DFT results

PET-OMAD-S (machine-learned potential) run on HfW3C4 in P-43m finished: longitudinal speed of sound in a polycrystal = 4.892 km/s, transverse speed of sound in a polycrystal = 1.665 km/s, elastic Debye temperature = 238.1 K
PBE+D3(BJ) run on 1T-platinum ditelluride finished: density of states within about 0.2 eV of the Fermi level = 0.422 states/eV per atom, mean Fermi velocity = 5.999 10⁵ m/s, shear modulus (Hill average) = 41.57 GPa, Young's modulus (Hill average) = 105.0 GPa, elastic constant C11 = 164.7 GPa, elastic constant C12 = 55.56 GPa
DFT-PBE run on WSSe, sheet finished: lowest optical phonon at the zone centre (negative if imaginary) = 197.4 cm⁻¹
DFT-PBE run on Cs2MoCdF6 in Fm-3m, no. 225 (remark: without LO-TO splitting) finished: highest zone-center phonon = 557 cm-1
PW91 run on PbTiCl3I3, two-dimensional (2D) nanosheet, +1.6% in-plane biaxial strain (remark: doubtful) finished: electron affinity = 4.81 eV
HSE06@PBE run on Ag2ZnSnS4 in I-42m, +1.6% biaxial strain in the (100) plane finished: calculated band gap = 1.19 eV
DFT-PBEsol run on CuGaSiO4 in I212121, no. 24, under an applied pressure of 3 GPa finished: electron effective mass = 0.54 m_e
rSCAN run on ZrTa in P-3m1, no. 164 finished: density of states within about 0.2 eV of the Fermi level = 1.531 states/eV per atom, mean Fermi velocity = 2.834 10⁵ m/s
DFT (LDA) run on TiSeTe, two-dimensional (2D) nanosheet, uniaxially strained by +2% along a shortest lattice vector, transverse dimensions unchanged finished: density of states within about 0.2 eV of the Fermi level = 0.440 states/eV per atom, energy relative to the unstrained cell = 2.430 meV/atom, uniaxial stress, positive in tension = 1.076 N/m
PET-OMat-S (machine-learned potential) run on SnSi2GeO8 in C2, no. 5, +3.6% uniaxial deformation along [010] (remark: without LO-TO splitting) finished: highest zone-center phonon = 1061 cm-1
DFT-PBEsol run on HfTaC2 in P4/mmm finished: bulk modulus = 301 GPa
DFT-PBE run on SrAl2ZrO6 in R32, no. 155 finished: electron effective mass = 1.89 m_e
GW (G0W0@PBE) run on SnGeSeTe in Pmn21, no. 31, +0.75% uniaxial deformation along [100] finished: calculated band gap = 0.53 eV
MACE-MPA-0 (machine-learned potential) run on AlB2-type scandium diboride finished: volume = 10.0 Å³/atom [lab value: volume 10.08 Å³/atom (diffraction)]
MACE-MPA-0 (machine-learned potential) run on Ce2Pt2CdPb in Cm, +3% biaxial strain in the (001) plane finished: energy relative to the unstrained cell = 14.70 meV/atom, mean in-plane stress, positive in tension = 2.962 GPa
DFT-PBEsol run on zinc metasilicate (ZnSiO3) in Ibam, no. 72, -1% biaxial strain parallel to (100) finished: volume = 13.8 Å³/atom [lab value: unstrained ZnSiO3 (C2/c): volume 11.05 Å³/atom (diffraction)]